Computed values

## MoW2Si6 [C222]
GGA-PBEsol results
remark: without LO-TO splitting
top zone-centre optical mode: 423 cm⁻¹

## Pd2Pt3 [R-3m]
EAM (force field) results
remark: without LO-TO splitting
top zone-centre optical mode: 188 cm⁻¹

## W6Ta [C2/m]
PET-MAD-S 1.6 (machine-learned potential) results
remark: without LO-TO splitting
top zone-centre optical mode: 195 cm⁻¹

## AgCuSn [I4/mmm]
GGA-PBEsol results
remark: without LO-TO splitting
top zone-centre optical mode: 183 cm⁻¹

## Pt3Ti3Ge2Si [P3m1]
PET-OMat-S (machine-learned potential) results
remark: without LO-TO splitting
top zone-centre optical mode: 322 cm⁻¹

## K2HCl [R-3m]
PET-OMAD-S (machine-learned potential) results
remark: without LO-TO splitting
top zone-centre optical mode: 568 cm⁻¹

## NiFe4 [I4/mmm]
PET-OMat-S (machine-learned potential) results
remark: without LO-TO splitting
top zone-centre optical mode: 280 cm⁻¹

## Ga2InScO6 [P-3m1]
GGA-PBEsol results
remark: without LO-TO splitting
top zone-centre optical mode: 668 cm⁻¹

## FeMgB4 [P6/mmm]
GGA-PBE results
remark: doubtful; without LO-TO splitting
top zone-centre optical mode: 649 cm⁻¹

## ordered Hf0.5Ti0.5H2 [R-3m]
PET-MAD-S 1.6 (machine-learned potential) results
remark: without LO-TO splitting
top zone-centre optical mode: 1377 cm⁻¹

## NbYO4 [P2/c]
GGA-PBEsol results
remark: without LO-TO splitting
top zone-centre optical mode: 795 cm⁻¹
measured: NbYO4 (M fergusonite (monoclinic), C2/c): highest zone-centre phonon = 815 cm⁻¹ (powder, Raman-active modes only, Raman spectroscopy)

## ordered Ta0.5Nb0.5As0.5P0.5 [Imm2]
MACE-MPA-0 (machine-learned potential) results
remark: without LO-TO splitting
top zone-centre optical mode: 320 cm⁻¹

## ZnPbPF [P4/nmm]
SevenNet-l3i5 (machine-learned potential) results
remark: without LO-TO splitting
top zone-centre optical mode: 283 cm⁻¹

## La2IrAgSb2 [R3m]
MACE-MPA-0 (machine-learned potential) results
remark: without LO-TO splitting
top zone-centre optical mode: 138 cm⁻¹

## NaScSTe [R3m]
DFT-LDA results
remark: doubtful; without LO-TO splitting
top zone-centre optical mode: 303 cm⁻¹

## GaAlSbBi [R3m]
MACE-MPA-0 (machine-learned potential) results
remark: without LO-TO splitting
top zone-centre optical mode: 268 cm⁻¹

## PdPtSi [I-4m2]
GGA-PBE results
remark: without LO-TO splitting
top zone-centre optical mode: 313 cm⁻¹

## CdGeN2 [P3m1]
PET-OMAD-S (machine-learned potential) results
remark: without LO-TO splitting
top zone-centre optical mode: 839 cm⁻¹

## ordered NiGe0.5Si0.5 [Pmc21]
GGA-PBEsol results
remark: without LO-TO splitting
top zone-centre optical mode: 381 cm⁻¹

## PtS2 [P-3m1]
PET-OMat-S+D3(BJ) (machine-learned potential) results
remark: without LO-TO splitting
top zone-centre optical mode: 340 cm⁻¹
measured: PtS2 (P-3m1): highest zone-centre phonon = 343 cm⁻¹ (film, Raman)

## ordered Sc0.5In0.5N [P3m1]
GGA-PBEsol results
remark: without LO-TO splitting
top zone-centre optical mode: 560 cm⁻¹

## PtCo2Fe [C2/m]
EAM (force field) results
remark: without LO-TO splitting
top zone-centre optical mode: 285 cm⁻¹

## Ga2Al3AsSb4 [R3m]
MACE-MPA-0 (machine-learned potential) results
remark: without LO-TO splitting
top zone-centre optical mode: 291 cm⁻¹

## MoGeSi [Pmn21]
MACE-MPA-0 (machine-learned potential) results
remark: without LO-TO splitting
top zone-centre optical mode: 343 cm⁻¹

## NbTiSi2 [Immm]
SevenNet-l3i5 (machine-learned potential) results
remark: without LO-TO splitting
top zone-centre optical mode: 335 cm⁻¹

## Zn3SeTe2 [P3m1]
PET-OMAD-S (machine-learned potential) results
remark: without LO-TO splitting
top zone-centre optical mode: 215 cm⁻¹

## ordered K0.4Na0.6Cl [I4/mmm]
GGA-PBEsol results
remark: without LO-TO splitting
top zone-centre optical mode: 231 cm⁻¹

## C [R-3m]
optB86b-vdW results
remark: without LO-TO splitting
top zone-centre optical mode: 1574 cm⁻¹
measured: C (diamond, Fd-3m): highest zone-centre phonon = 1332 cm⁻¹ (single crystal, T2g, Raman)

## Ga3PAsSb [P3m1]
PET-MAD-S 1.6+D3(BJ) (machine-learned potential) results
remark: without LO-TO splitting
top zone-centre optical mode: 348 cm⁻¹

## AlGaNP [Cm]
PET-OMAD-S (machine-learned potential) results
remark: without LO-TO splitting
top zone-centre optical mode: 571 cm⁻¹

## CoMnS2 [R-3m]
MACE-MPA-0 (machine-learned potential) results
remark: without LO-TO splitting
top zone-centre optical mode: 217 cm⁻¹

## ordered RuP0.5As0.5 [Pmn21]
PET-MAD-S 1.6 (machine-learned potential) results
remark: without LO-TO splitting
top zone-centre optical mode: 383 cm⁻¹